DFT results

crystal & space group & theory & result & lab value \\
\hline
NaAgO & P-43m & GGA-PBEsol & ρ_calc 5.601 g/cc; nearest-neighbor distance averaged over all atoms 2.382 angstrom; lattice parameter along the a axis 5.584 angstrom & - \\
SrCaCu2Bi4 & P4mm & GGA-PBE & ρ_calc 8.242 g/cc; nearest-neighbor distance averaged over all atoms 3.032 angstrom; lattice parameter along the a axis 4.623 angstrom; lattice parameter c 10.28 angstrom; mean bond length between the Cu site and its 4 nearest neighbours 2.766 angstrom & - \\
Pt2VPdGe2Si2 & Pm & GGA-PBEsol & ρ_calc 10.28 g/cc; nearest-neighbor distance averaged over all atoms 2.464 angstrom; lattice parameter along the a axis 5.623 angstrom; b-axis lattice constant 3.421 angstrom; lattice parameter c 6.287 angstrom; β (conventional cell) 90.31 degrees & - \\
RuCoH3 & Cmcm & GGA-PBE & ρ_calc 7.790 g/cc; nearest-neighbor distance averaged over all atoms 1.688 angstrom; lattice parameter along the a axis 2.933 angstrom; b-axis lattice constant 10.88 angstrom; lattice parameter c 4.355 angstrom; mean bond length between the Ru site and its 9 nearest neighbours 2.081 angstrom & - \\
Cu2ScGaO4 & P-3m1 & GGA-PBEsol & ρ_calc 5.383 g/cc; nearest-neighbor distance averaged over all atoms 1.884 angstrom; lattice parameter along the a axis 3.092 angstrom; lattice parameter c 11.39 angstrom; mean bond length between the Sc site and its 6 nearest neighbours 2.079 angstrom & - \\
NbS2 & P-3m1 & PBE+D3(BJ) & ρ_calc 4.783 g/cc; nearest-neighbor distance averaged over all atoms 2.467 angstrom; lattice parameter along the a axis 3.317 angstrom; lattice parameter c 5.720 angstrom; mean bond length between the Nb site and its 6 nearest neighbours 2.467 angstrom & NbS2 (P-3m1): a = 3.42, c = 5.938 Å (film, 293 K, synchrotron powder XRD); NbS2 (rhombohedral, R3m): density = 4.4 g/cm³ (298 K) \\
WTiCN & P2/m & r2SCAN meta-GGA & ρ_calc 10.72 g/cc; nearest-neighbor distance averaged over all atoms 2.119 angstrom; lattice parameter along the a axis 5.095 angstrom; b-axis lattice constant 2.935 angstrom; lattice parameter c 5.338 angstrom; β (conventional cell) 90.84 degrees & - \\
Zn2TiSiO6 & R3 & GGA-PBEsol & ρ_calc 5.401 g/cc; nearest-neighbor distance averaged over all atoms 1.847 angstrom; lattice parameter along the a axis 4.967 angstrom; lattice parameter c 13.07 angstrom; mean bond length between the Ti site and its 6 nearest neighbours 1.970 angstrom & - \\
Nb & Im-3m & GGA-PBEsol & ρ_calc 8.839 g/cc; nearest-neighbor distance averaged over all atoms 2.830 angstrom; lattice parameter along the a axis 3.268 angstrom; mean bond length between the Nb site and its 8 nearest neighbours 2.830 angstrom & density = 8.6 g/cm³ (bcc, 293 K), a = 3.3 Å (body-centred cubic, 300 K, X-ray diffraction) \\
CuGeSSe & Pm & rev-vdW-DF2 & ρ_calc 5.313 g/cc; nearest-neighbor distance averaged over all atoms 2.392 angstrom; lattice parameter along the a axis 3.883 angstrom; b-axis lattice constant 3.783 angstrom; lattice parameter c 10.52 angstrom; β (conventional cell) 90.99 degrees & - \\
CaFe2HfO6 & R32 & GGA-PBEsol & ρ_calc 6.960 g/cc; nearest-neighbor distance averaged over all atoms 1.962 angstrom; lattice parameter along the a axis 5.327 angstrom; lattice parameter c 12.41 angstrom; mean bond length between the Ca site and its 3 nearest neighbours 2.252 angstrom & - \\
Si3P4 & I-43d & GGA-PBE & ρ_calc 2.619 g/cc; nearest-neighbor distance averaged over all atoms 2.277 angstrom; lattice parameter along the a axis 8.082 angstrom; mean bond length between the P site and its 3 nearest neighbours 2.277 angstrom & - \\